{"formula": "wurtzite gallium arsenide", "measured": "GaAs (F-43m): volume 22.59 Å³/atom (diffraction)", "xc": "WC", "volume [Å³ per atom]": 23.1}
{"formula": "ordered In0.5Al0.5N", "sg": "Pna21", "case": "under uniaxial strain of +2% in the [010] direction", "xc": "PBE", "volume [Å³ per atom]": 13.2}